DFT results

- Sn2SiGeO8 in Pmmm, +1% biaxial strain in the (001) plane: TASK calculated direct band gap 2.411 eV
- cadmium iodide (CdI₂) in R-3m, rhombohedral: PBE0@PBE calculated direct band gap 3.711 eV [lab value: CdI2 (P63mc): smallest direct gap = 3.8 eV (at an unstated temperature, by optical reflectivity, on a single crystal)]
- Sc4GaAlAs6 in P3m1: HSE03 calculated direct band gap 1.411 eV
- KO₃Cl in Pnma, orthorhombic: HSE06@PBE (remark: doubtful: the step to a band edge, which was taken from another method's bands, may not hold here) calculated direct band gap 7.439 eV [lab value: KO3Cl (P21/m): band gap = 8.0 eV (reflection and photoemission yield spectra)]
- GeSb2O6 in R3: HSE06 calculated direct band gap 3.136 eV
- indium gallium aluminum nitride (In₂Ga₅AlN₈) in Cm, monoclinic: HSE06@PBE calculated direct band gap 2.346 eV
- AlBNP in P-6m2, hexagonal: PBE+D2 calculated direct band gap 0.915 eV
- In₄Ga₄S₃Se₅ in P3m1, trigonal, [1-100]–[0001] shear strain: +6.75%: HSE06@PBE (remark: doubtful: the cell's symmetry or starting geometry may have kept it from a lower structure) calculated direct band gap 1.201 eV
- CsGeCl₃ in Pm-3m, cubic, at the lattice parameters of CsGeBr₃: HSE06@PBE calculated direct band gap 2.180 eV
- lanthanum silver zirconium oxide (La₂Ag₂Zr₃O₁₀) in I4/mmm, tetragonal: LDA calculated direct band gap 1.861 eV
- NaTlO in P63mc, +1% biaxial strain in the (0001) plane: PBE0@PBE calculated direct band gap 3.363 eV
- LuSiGeNbO₈ in I-4m2, tetragonal: r2SCAN calculated direct band gap 3.481 eV
- calcium strontium zirconium oxide (CaSrZr₂O₆) in Amm2, orthorhombic: PBE0@PBE calculated direct band gap 6.562 eV
- Cs₂SnBr₃I₃ in R3m, rhombohedral, (11-20) biaxial strain, ε = +1%: r2SCAN calculated direct band gap 0.942 eV [lab value: unstrained Cs2SnBr3I3 (cubic, Fm-3m): band gap = 1.43 eV]
- barium titanium tin oxide (Ba₂TiSnO₆) in P4/mmm, tetragonal, (001) biaxial strain, ε = +0.75%: LDA calculated direct band gap 2.812 eV
- 6H-SiC, starting from P63mc structure 1: PBEsol calculated direct band gap 3.018 eV [lab value: SiC (3C, F-43m): smallest direct gap = 6.0 eV (298 K)]
- Ba₃O₂Se in P-3m1, trigonal: HSEsol calculated direct band gap 2.669 eV
- β-SbO2 in C2/c, +1.6% uniaxial strain along [001], other dimensions held: HSE06@PBE calculated direct band gap 3.316 eV [lab value: unstrained SbO2 (Pna21): band gap = 3.26 eV (powder, UV-vis absorption at room temperature)]
- hexagonal GeSb₄Te₇: PBE0@PBE (remark: doubtful: the step to a band edge, which was taken from another method's bands, may not hold here) calculated direct band gap 0.709 eV
- AlSbO4 in P3121: HSE06@PBE calculated direct band gap 4.506 eV
- ordered InSe₀.₅S₀.₅ in P-6m2, hexagonal: LDA calculated direct band gap 0.456 eV
- titanium zirconium sulfide (TiZr₂S₆), 2D sheet: HSE03 calculated direct band gap 1.292 eV
- ordered Si₀.₆₂₅Ge₀.₃₇₅ in P-43m, cubic, (111) biaxial strain, ε = +2.4%: GW (G₀W₀@PBE) calculated direct band gap 0.767 eV
- indium telluride (InTe) in C2/m, monoclinic: r²SCAN+D3(BJ) calculated direct band gap 0.465 eV [lab value: InTe (tetragonal TlSe-type, I4/mcm): band gap = 0.4 eV (77 K, scanning tunnelling spectroscopy)]